DFT results

RPBE run on rutile-type CoF2 (remark: not the ground state) finished: maximum spin magnetic moment on a single atom = 2.732 Bohr magnetons; vs experimental value: ordered moment 2.57 μB (for Co, at a low temperature)
HSE06 hybrid DFT run on Hf2O8TiV (C222) finished: maximum spin magnetic moment on a single atom = 0.811 Bohr magnetons
HSE06 hybrid DFT run on Cs2MnF6 (Fm-3m) finished: maximum spin magnetic moment on a single atom = 2.892 Bohr magnetons
DFT (PBE) run on AlCo2Lu2 (Fdd2) finished: maximum spin magnetic moment on a single atom = 0.000 Bohr magnetons
PBE+U run on Eu2Ge4Pd5 (Cmce) finished: maximum spin magnetic moment on a single atom = 6.740 Bohr magnetons
HSE06 hybrid DFT run on CeNa2Se4Y (C2/m) finished: maximum spin magnetic moment on a single atom = 0.988 Bohr magnetons
r2SCAN meta-GGA run on hexagonal Eu2O3, on the lattice of Pr2O3 finished: maximum spin magnetic moment on a single atom = 5.922 Bohr magnetons
r2SCAN meta-GGA run on Mg3CdNi4O8 (Pm), on the lattice of Mg3CdZn4O8 finished: maximum spin magnetic moment on a single atom = 1.627 Bohr magnetons